First-principles data

Formula; Space group; Functional; Remark; Result; measured
SrGa3; P63/mmc; r²SCAN; -; "interband imaginary permittivity ε″ at 3 eV 14; interband imaginary permittivity ε″ at 5 eV 7.0"; -
vacancy-ordered double perovskite Rb₂TiI₆; -; r²SCAN+rVV10; -; "Vzz(Rb) 0.00 ×10²¹ V/m²; Vzz(Ti) 0.00 ×10²¹ V/m²; Vzz(I) 28.5 ×10²¹ V/m²; asymmetry parameter of the electric field gradient at I 0.00; I NQCC (absolute value) 474 MHz; highest I NQR frequency 142 MHz"; -
Ba₇Ir₁₂B₁₂; R3̄m; r²SCAN; -; V/N 18 Å³/atom; volume 18.03 Å³/atom (diffraction)
Mg₂GaSbO₆; R3; r²SCAN; -; "electron effective mass mn* (density of states) 0.36 m0; effective density of states in the conduction band at room temperature 5.4e+18 cm⁻³; energy of the next conduction band above the lowest one 4.39 eV; hole effective mass 3.5 m0; density of states effective mass of holes 9.4 m0; effective density of states in the valence band at room temperature 7.3e+20 cm⁻³"; -
Y4Ni2In5; P2/m; r²SCAN; -; V/N 23 Å³/atom; -
FeZrBr₆; C2/c; r²SCAN+U+rVV10; -; "average Bader charge of Fe 1.25 e; average Bader charge of Zr 2.28 e; average Bader charge of Br -0.59 e"; -
LaAgGa₂; Cmcm; r²SCAN; -; "real dielectric function ε1(633 nm) 0.50; imaginary part of the dielectric function at 633 nm 26"; -
Ac₂(CN₂)S₂; C2/m; r²SCAN; -; "average Bader volume of Ac 24.3 Å3; average Bader volume of C 6.2 Å3; average Bader volume of N 17.0 Å3; average Bader volume of S 33.6 Å3"; -
BaRuZn3; Pm-3m; r²SCAN; -; "Vzz(Ba) 0.00 ×10²¹ V/m²; Vzz(Ru) 0.00 ×10²¹ V/m²; Vzz(Zn) -9.75 ×10²¹ V/m²; asymmetry parameter of the electric field gradient at Zn 0.00; Zn NQCC (absolute value) 28.8 MHz; highest Zn NQR frequency 8.63 MHz"; -
Ta4RuRh5; P-1; r²SCAN; -; maximum ρλ over the transport axes 21.5 ×10⁻¹⁶ Ω m²; -
YPdPtAl; P3̄m1; r²SCAN; metallic, and in good metals electrons carry most of the heat; "Pugh ratio (K/G) 2.78; longitudinal speed of sound 4.43 km s⁻¹; sound velocity vT (shear mode) 2.18 km s⁻¹; mean sound speed 2.45 km s⁻¹; Debye temperature (ΘD) 275 K; minimum lattice thermal conductivity 0.70 W/m-K"; -
TiMnCo₂Pt₂Al₂; P4̄m2; r²SCAN; -; net magnetic moment μ 0.9 μB/atom; -
Sc₃Zn₅; I4/mmm; r²SCAN; -; "interband imaginary permittivity ε″ at 0.5 eV 57; interband imaginary permittivity ε″ at 0.75 eV 58; interband imaginary permittivity ε″ at 1 eV 33; interband imaginary permittivity ε″ at 1.25 eV 28; interband imaginary permittivity ε″ at 1.5 eV 21; interband imaginary permittivity ε″ at 2 eV 17"; -
Zn₂(TeO₃)Br₂; Pccn; r²SCAN+rVV10; -; "bromine 4p occupation number per atom 5.6; band center ε_4p − E_VBM of occupied Br states -1.32 eV; oxygen 2p occupation number per atom 5.1; band center ε_2p − E_VBM of occupied O states -3.16 eV"; -
Y₃Au₄Ge₂; C2/m; r²SCAN; -; "average Bader volume of Y 15.3 Å3; average Bader volume of Au 25.6 Å3; average Bader volume of Ge 21.3 Å3"; -
Ba₃O₂At₂; C2/m; r²SCAN+rVV10; -; computed bandgap 2.6 eV; -